Computed values

Compound	Symmetry	System	Functional	Volume [Å³ per atom]	experiment
VZrS2Se2	C2/m, no. 12	-	BEEF-vdW	23.5	-
Sr2Os4GeP3	Amm2, no. 38	at 12 GPa	DFT (PBEsol)	16.2	-
wolframite InTaO4	P2/c	+1% biaxial strain in the (001) plane	DFT (r2SCAN)	12.3	unstrained InTaO4 (P2/c): volume = 11.98 Å³/atom (diffraction)
beta-CuCNS	R3m	-1.6% uniaxial strain along [11-20]	MACE-MPA-0 (machine-learned potential)	17.8	unstrained CuCNS (Pbca): volume = 16.53 Å³/atom (diffraction)
Zr8CuNiGa2	P422, no. 89	-	DFT (r2SCAN)	19.6	-
neon	Im-3m, no. 229	-	DFT (LDA)	14.0	-
Sn3Se5Te	R3, no. 146	-	rev-vdW-DF2	27.2	-
CdHg4Se2Te3	I-4m2, no. 119	-	SG4	32.2	-
Ga2AlPAs2	Imm2, no. 44	-2% biaxial strain in the (010) plane	DFT (LDA)	21.0	-
COSe	R3m, no. 160	-	DFT (LDA)	19.9	-
FeCoPtNi	P2/m, no. 10	-	EAM (force field)	11.6	-
Ca2LaLuCu2Se6	Pm	-	DFT (r2SCAN)	24.7	-
InGa2TeSe2	P3m1, no. 156	at 2 GPa	MACE-MPA-0+D3(BJ) (machine-learned potential)	26.3	-
Al3Se3S	R-3m, no. 166	-	TM	20.2	-
Y3Rh2Pt	P4/mmm, no. 123	-	MS-PBEl	20.5	-
Rb2CoF6	Fm-3m	-1.2% uniaxial strain along [001]	DFT (r2SCAN)	16.9	unstrained Rb2CoF6 (Fm-3m): volume = 16.82 Å³/atom (diffraction)
PbHSeBr	P63mc	-	DFT (r2SCAN)	28.5	-
Mg2HgSe2Te	Cm, no. 8	-	DFT (PBEsol)	29.2	-
Ca8Co	Fm-3m, no. 225	-	DFT (r2SCAN)	38.4	-
Mg7CuO8	R-3m, no. 166	at 15 GPa	MACE-MPA-0 (machine-learned potential)	8.9	-
MgHg5SeTe5	P3m1, no. 156	-	DFT (LDA)	33.0	-
Nb2CoIr	Pmn21, no. 31	-4.5% biaxial strain in the (010) plane	DFT (r2SCAN)	15.5	-
SrCaSn2O6	Pmn21	-	SevenNet-0 (machine-learned potential)	13.3	-
C7H12Cl6N6O6	C2, no. 5	-	r²SCAN+D3(BJ)	11.7	volume = 12.30 Å³/atom (295 K, diffraction)